First-principles data

[r2SCAN+rVV10] orthorhombic C7H8N4 (P2_12_12): V/N = 8.9 Å³/atom; vs experiment: volume 9.73 Å³/atom (293 K, diffraction)
[r2SCAN] orthorhombic MgPt6Sc5 (Immm): V/N = 17.4 Å³/atom
[r2SCAN] Pr2Mo2C3 (P21/c): V/N = 16.1 Å³/atom; vs experiment: volume 15.66 Å³/atom (diffraction)
[r2SCAN+rVV10] orthorhombic AgKO2Rb2 (Pnnm): V/N = 23.3 Å³/atom
[r2SCAN] TiZnGaAl (Pmmm): V/N = 14.9 Å³/atom
[r2SCAN+rVV10] monoclinic K5O3Rb (C2/m): V/N = 25.7 Å³/atom
[r2SCAN] orthorhombic Mn5Nb6Ru (Immm): V/N = 14.5 Å³/atom
[r2SCAN+rVV10] Ca6PtBi2 (P-62m): V/N = 30.2 Å³/atom
[r2SCAN] orthorhombic CrNi3S2Se2 (Cmm2): V/N = 18.4 Å³/atom
[r2SCAN] Ca2ZrPt7P3 (I-4m2): V/N = 17.3 Å³/atom
[r2SCAN+rVV10] orthorhombic BiLiYb (Pnma): V/N = 24.7 Å³/atom
[r2SCAN+rVV10] hexagonal Br12Pb3Tl5 (P-62m): V/N = 34.0 Å³/atom
[r2SCAN+rVV10] Bi2Se (P-3m1): V/N = 31.0 Å³/atom
[r2SCAN+rVV10] cubic Cs2I6Ti: V/N = 41.4 Å³/atom
[r2SCAN] hexagonal AlY3 (P6_3/mmc): V/N = 27.6 Å³/atom
[r2SCAN+rVV10] BaPtBi (Imma): V/N = 31.1 Å³/atom
[r2SCAN+rVV10] monoclinic CsRuSe2 (C2/c): V/N = 31.0 Å³/atom
[r2SCAN] rhombohedral Ba2EuO8V2 (R-3m): V/N = 15.3 Å³/atom
[r2SCAN+rVV10] monoclinic FrHo5S8 (C2/m): V/N = 26.5 Å³/atom
[r2SCAN+U+rVV10] monoclinic Cl4InMnTl (P2_1/m): V/N = 28.6 Å³/atom
[r2SCAN+rVV10] YGaF6 (C2/m): V/N = 12.5 Å³/atom
[r2SCAN+rVV10] Cs2Sn(NH2)6 (P-3): V/N = 10.8 Å³/atom
[r2SCAN] monoclinic CaSc5Se6 (C2/m): V/N = 21.1 Å³/atom
[r2SCAN] CaPtGaAl2 (I4mm): V/N = 19.2 Å³/atom